Computed values

Experimentally, unstrained MgTe (wurtzite, P63mc) has a = 4.53, c = 7.35 Å and a density of 3.85 g/cm³.
Task: estimate the r2SCAN meta-GGA result for wurtzite MgTe in P63mc (+1.5% biaxial strain in the (0001) plane).
Answer: a-axis length 4.641 Å, lattice constant c 7.361 Å, D_calc 3.674 g/cm3, mean nearest-neighbour distance 2.807 Å, minimum first-shell coordination distance d_min of Te 2.807 Å and maximum distance from Te to its first-shell neighbors 2.818 Å

Task: estimate the PET-OMat-S (machine-learned potential) result for tetragonal SeTe5Zn6 in P-4m2 (remark: without LO-TO splitting).
Answer: top zone-centre optical mode 202 cm⁻¹

Q: What does r2SCAN meta-GGA give for tetragonal AlAs4Ga2In in I-42m?
A: The volume is 24.1 A^3/atom.

Q: What does DFT (PBEsol) give for tetragonal In2Te5 in I4/m (remark: without LO-TO splitting)?
A: The top zone-centre optical mode is 187 cm⁻¹.

Q: What does DD-RSH-CAM give for rhombohedral GeSc2Se6Si in R3?
A: The calculated E_g is 2.19 eV.

Q: What does DD-r²SCANH give for Sn2PbSiO8 in C2/m?
A: The calculated E_g is 2.82 eV.

Task: estimate the DFT-LDA result for orthorhombic AlSc2Si in Pmma.
Answer: N(E) within ~0.2 eV of E_F 0.800 states/eV per atom

Task: estimate the r2SCAN meta-GGA result for triclinic GaPSSe3 in P1 (+0.5% biaxial strain parallel to (001)) (remark: without LO-TO splitting).
Answer: top zone-centre optical mode 507 cm⁻¹

Task: estimate the DFT-LDA result for monoclinic S4SnW in P2/m.
Answer: volume 19.8 A^3/atom

Q: What does rVV10 give for I2Cl in P1?
A: The Γ-point frequency of the computational cell's topmost phonon branch is 286.0 cm⁻¹.

Q: What does HSE06 hybrid DFT give for monoclinic Co2P2SSe in P21?
A: The heat of formation is -0.52 eV/atom.

Task: estimate the r2SCAN meta-GGA result for monoclinic LuO2 in C2/m.
Answer: ε(0) 10.6

Q: What does HSE06 hybrid DFT give for orthorhombic BaMgOS in Cmcm?
A: The conduction-band effective mass is 0.49 m_e.

Measurements on CO2 (alpha-CO2 (cubic), Pa-3) find a highest zone-centre phonon of 2344 cm⁻¹ (film, 65 K, infrared transmission spectroscopy).
Q: What does rVV10 give for CO2 in Pnma (at 3 GPa) (remark: without LO-TO splitting)?
A: The top zone-centre optical mode is 2335 cm⁻¹.

Task: estimate the PET-OMAD-S (machine-learned potential) result for tetragonal Au4HfZn3 in P4/mmm.
Answer: Hill-averaged shear modulus G_H 23.44 GPa, VRH Young's modulus 66.41 GPa, stiffness matrix element C11 181.2 GPa, stiffness matrix element C12 83.18 GPa, stiffness matrix element C13 130.0 GPa and stiffness matrix element C33 145.5 GPa

Task: estimate the PET-OMAD-S (machine-learned potential) result for trigonal O6PbSrTe in P312.
Answer: K_0 81 GPa

Task: estimate the M06-SX result for cubic CaF6Hf in Fm-3m.
Answer: calculated E_g 10.32 eV

Task: estimate the HSE06 hybrid DFT result for triclinic Ag2AlInS2Se2 in P1.
Answer: volume 24.7 A^3/atom

Q: What does mBJ give for tetragonal BPSi2 in I-42d (under 6 GPa pressure)?
A: The calculated direct band gap is 0.949 eV.

Task: estimate the EAM (force field) result for trigonal Cu2MgPd3 in P-3m1 (remark: doubtful: it relaxed to a cell whose proportions differ from the given one's by over 8%).
Answer: stiffness matrix element C44 21.71 GPa, Poisson's ratio (Hill) 0.386, longitudinal sound speed in the polycrystalline material 4.391 km s⁻¹, transverse wave speed c_T in a polycrystalline solid 1.893 km s⁻¹ and θ_D from elastic constants 258.5 K

Q: What does RPA@r²SCAN give for cubic CO3Zr4 in Pm-3m?
A: The heat of formation is -2.18 eV/atom.

Task: estimate the HSE06+D3 result for triclinic AsSSi in P-1 ([100] axis strained uniaxially by +1.2%).
Answer: calculated E_g 1.96 eV

Task: estimate the HSE06 hybrid DFT result for tetragonal Au2InY3 in P4/mmm (-2% biaxial strain parallel to (100)).
Answer: N(E) within ~0.2 eV of E_F 0.469 states/eV per atom, strain energy 9.926 meV atom⁻¹ and mean in-plane stress σ_∥ (positive = tensile) -2.949 GPa

Task: estimate the r2SCAN meta-GGA result for hexagonal LaZn2 in P6/mmm.
Answer: N(E) within ~0.4 eV of E_F 0.867 states/eV per atom and Γ-point frequency of the computational cell's topmost phonon branch 170.3 cm⁻¹

Task: estimate the LC-ωPBE result for tetragonal K3O4V in I-42m (-2% biaxial strain parallel to (001)).
Answer: calculated direct band gap 10.68 eV

Task: estimate the DFT (PBEsol) result for Sc3Ge in Pm-3m.
Answer: heat of formation -0.44 eV/atom

Task: estimate the PET-MAD-S 1.6 (machine-learned potential) result for tetragonal AlBSb2 in P-4m2.
Answer: volume 23.5 A^3/atom

Q: What does HSE06 hybrid DFT give for VNiC in P-62m?
A: The calculated E_g is 0.00 eV.

Q: What does r2SCAN meta-GGA give for orthorhombic AgSiSr2 in Amm2?
A: The volume is 30.2 A^3/atom.

Q: What does MACE-MPA-0+D3(BJ) (machine-learned potential) give for monoclinic Ga2N4SnZn in Pm?
A: The Hill-averaged shear modulus G_H is 77.98 GPa, the VRH Young's modulus is 200.2 GPa, the Poisson's ratio (Hill) is 0.284, the longitudinal sound speed in the polycrystalline material is 6.418 km s⁻¹, the transverse wave speed c_T in a polycrystalline solid is 3.526 km s⁻¹ and the θ_D from elastic constants is 503.4 K.

Q: What does r²SCAN-L give for tetragonal Hf2RuTa2 in I4/mmm (remark: doubtful: it includes the strain energy of another functional's geometry)?
A: The heat of formation is -0.11 eV/atom.

In the lab, InN (F-43m) shows a highest zone-centre phonon of 457 cm⁻¹ (film, Raman scattering).
Q: What does PET-OMAD-S (machine-learned potential) give for rock-salt InN in Fm-3m (remark: without LO-TO splitting)?
A: The top zone-centre optical mode is 296 cm⁻¹.